Calculated properties

[PBEsol+D3(BJ)] tetragonal potassium borohydride, (001) face, 13.0 Å film (remark: doubtful: it includes the strain energy of another functional's geometry): surface energy = 0.28 J/m²
[HSE06] ordered Cd0.5Zn0.5Te in I-42d, tetragonal: formation energy = -0.60 eV atom⁻¹
[LDA] TiCoSi in P-62m, hexagonal, Ni_Co, 1 in 9: density of states within about 0.4 eV of the Fermi energy = 0.746 states/eV per atom
[PBEsol] Ba2SrSeO6 in Fm-3m, cubic, (110) face, 11.8 Å film: EA = 2.79 eV
[PBEsol] Mg2NiS3O in Amm2, orthorhombic: density of states within about 0.4 eV of the Fermi energy = 0.302 states/eV per atom, Mg2NiO4–Mg2NiS4 mixing energy (Cmmm endmembers as reference) = 90.89 meV atom⁻¹
[PBEsol] YbMnSb2 in P4/nmm, tetragonal: maximum local spin moment = 3.257 μB [lab value: YbMnSb2 (orthorhombic Pnma): ordered moment = 3.17 μB (single crystal, for Mn, single-crystal neutron diffraction)]
[PBEsol] VNi2Ge, thin (010)-oriented layer, about 8 Å thick (on the ordered crystal's own axes), with Pt for the outermost Ni: computed bandgap = 0.00 eV
[HSE06] Nb4AlC2 in Cmcm, orthorhombic, Sn_Al, 1 in 4: density of states within about 0.4 eV of the Fermi energy = 0.341 states/eV per atom
[r2SCAN] ordered GeHf0.5Ti0.5O3 in R3m, rhombohedral: direction-averaged hole mass mh (harmonic mean) = 1.630 m0
[HSE06] CaMgSi2P4 in I-4, tetragonal, (100) face, 6.3 Å film: computed minimum direct energy gap = 0.624 eV
[PBEsol] KTaO3 (potassium tantalate) in Pm-3m, cubic, Cr_Ta, 12.5% Cr: total magnetization of the cell = 0.998 μB, maximum local spin moment = 0.912 μB
[r2SCAN] Hf2C in R-3m, rhombohedral, (11-20) face, 6.5 Å film (remark: doubtful: the average over energy may be far from the value at the Fermi level itself, and can even change the other way): density of states within about 0.2 eV of the Fermi energy = 0.765 states/eV per atom
[MS1] BaSrMgAs2 in Cmc21, orthorhombic: direction-averaged hole mass mh (harmonic mean) = 0.519 m0
[rev-vdW-DF2] Sc2Pd2Sn in P4/mbm, (100) surface, 11.2 Å film (remark: doubtful: it includes the strain energy of another functional's geometry): surface energy = 1.54 J/m²
[r2SCAN] ZrTaSn2S8 in P2/m, neutral Sn interstitial, 24-atom cell: density of states within about 0.4 eV of the Fermi energy = 0.260 states/eV per atom
[SevenNet-0 (machine-learned potential)] CaAg2S2 in P-3m1, trigonal, (10-11) face, 9.5 Å film: surface energy = 0.28 J/m²